Within optPBE-vdW, monoclinic BaSrBi₄O₁₂ in C2/m, no. 12 (biaxially strained by -1.6% in the (001) plane) is found to have an electron effective mass of 0.42 m0. Within HSE06, rhombohedral PtIn₂SnO₆ in R3, no. 146 is found to have a theoretical E_gap of 0.00 eV. Within PET-OMat-S (machine-learned potential), monoclinic Ta₄CoAl₃ in Cm, no. 8 (remark: without LO-TO splitting) is found to have a highest phonon wavenumber at q = 0 (without LO–TO splitting) of 336 cm-1. trigonal HfZrSnTe₆ in P3m1, no. 156 was studied in rev-vdW-DF2, where its E_form equals -0.61 eV atom⁻¹. Within HSE06, rhombohedral UCdO₄ (biaxially strained by +1.5% in the (0001) plane) is found to have a theoretical smallest direct gap of 3.751 eV and a directionally averaged hole effective mass (harmonic mean) of 1.726 m0. rhombohedral Sc₃Fe₂Ru₆Ni in R3̄m, no. 166 was studied in PBEsol, where its D_calc equals 8.444 g/cm3, its ⟨d_NN⟩ equals 2.579 Å, its unit-cell parameter a equals 5.038 Å, its c-axis lattice parameter equals 24.47 Å and its ⟨d_NN⟩ (Ru site, 7-fold coordination) equals 2.512 Å. Within r2SCAN, trigonal RuTi₂O₆ in P312, no. 149 (at the lattice parameters of TaTi₂O₆) is found to have a N(E) within ~0.2 eV of E_F of 0.321 states/eV per atom, a near-E_F spin polarization of -99.97 % and a maximum local spin moment of 1.400 Bohr magnetons. Within PBEsol, orthorhombic La₂S₂HF in Ama2, no. 40 is found to have a static dielectric constant κ of 17.0. Within PBEsol+SOC, cubic Ba₂RuCoO₆ in Fm3̄m, no. 225 is found to have a N(E) within ~0.2 eV of E_F of 0.874 states/eV per atom, a maximum local spin moment of 2.692 Bohr magnetons and a maximum absolute local orbital moment of 0.132 Bohr magnetons. Within HSE06, L12 PdCu₃ (-3% uniaxial deformation along [111]) is found to have a cell volume per atom of 12.6 Å^3/atom. As measured, unstrained PdCu3 (Pm-3m) has a volume of 12.56 Å³/atom (diffraction). Sc3As2Se in P63/mmc (-1.5% uniaxial strain along [0001]) was studied in mBEEF, where its theoretical E_gap equals 0.00 eV. Mo4Co2NiAg in Pmm2 was studied in HSE06 (remark: doubtful: it includes the strain energy of another functional's geometry), where its E_form equals 0.52 eV atom⁻¹.